DFT results

Li<sub>8</sub>HfO<sub>6</sub> [No. 148] (under biaxial strain of +2% in the (0001) plane) was studied in PBEsol, where its mean electron effective mass equals 0.62 m_e.
Within PBE, CoAg<sub>2</sub>Al [No. 156] (ISPIN = 1) is found to have a lattice constant a of 2.843 Å, a lattice constant c of 8.699 Å, a density of 8.229 g/cm³ and a mean distance to the nearest neighbour of 2.585 Å.
K2NiF4-type Rb<sub>2</sub>ZnF<sub>4</sub> was studied in PBEsol, where its volume equals 16.6 Å³/atom.
Cu was studied in revPBE, where its volume equals 12.3 Å³/atom. Experimentally, Cu (Fm-3m) has a volume of 11.50 Å³/atom (diffraction).
Within PET-MAD-S 1.6 (machine-learned potential), Cu2O [Pn-3m] (+2% biaxial strain in the (111) plane) is found to have an energy relative to the unstrained cell of 1.682 meV/atom and a mean in-plane stress, positive in tension of 1.148 GPa.
Within r2SCAN, In5P4As [I-4m2] (-0.75% biaxial strain in the (001) plane) is found to have a mean electron effective mass of 0.06 m_e.
Within PBEsol, ordered Al<sub>0.75</sub>Ga<sub>0.25</sub>N [No. 221] (under 16 GPa pressure) is found to have a theoretical band gap of 2.19 eV. In the lab, Al0.75Ga0.25N (alloy, wurtzite, P63mc) shows a band gap of 5.25 eV (film, 300 K, deep-UV photoluminescence).
NbWSSe<sub>3</sub> [No. 156] was studied in rev-vdW-DF2, where its volume equals 20.5 Å³/atom.
ordered FeS<sub>0.25</sub>Te<sub>0.75</sub> [No. 107] (under 12 GPa pressure) was studied in PBE+D3(BJ), where its lattice constant a equals 4.876 Å, its lattice constant c equals 11.24 Å, its density equals 7.929 g/cm³, its mean distance to the nearest neighbour equals 2.333 Å, its shortest distance from Te to its first shell of neighbours equals 2.492 Å and its longest distance from Te to its first shell of neighbours equals 2.514 Å.
Within PBEsol, MgSiO<sub>3</sub> perovskite (+1.5% strain along the [100] axis, no transverse cell relaxation) is found to have a mean electron effective mass of 0.43 m_e.
Within LDA, Co<sub>3</sub>GeSnS<sub>2</sub> [No. 166] (ISPIN = 1) is found to have a density of states within about 0.4 eV of the Fermi level of 0.581 states/eV per atom.
K3BiCl6 [Fm-3m] was studied in r2SCAN, where its theoretical smallest direct gap equals 4.490 eV.
ordered W<sub>0.75</sub>Mo<sub>0.25</sub>Te<sub>2</sub> [No. 187] was studied in rVV10, where its shear modulus (Hill average) equals 28.32 GPa, its Young's modulus (Hill average) equals 69.02 GPa, its elastic constant C11 equals 119.5 GPa, its elastic constant C12 equals 27.70 GPa and its elastic constant C13 equals 14.38 GPa.
Within PBE, PtSeTe [No. 156] is found to have a density of states within about 0.2 eV of the Fermi level of 0.335 states/eV per atom and a mean Fermi velocity of 5.486 10⁵ m/s.
Within SevenNet-0 (machine-learned potential), CuSbC<sub>2</sub>O<sub>6</sub> [No. 148] is found to have a lowest optical phonon at the zone centre (negative if imaginary) of 69.15 cm⁻¹.
Within PET-OMat-S (machine-learned potential), Sc<sub>5</sub>YN<sub>6</sub> [No. 12] is found to have a formation energy of -1.91 eV/atom.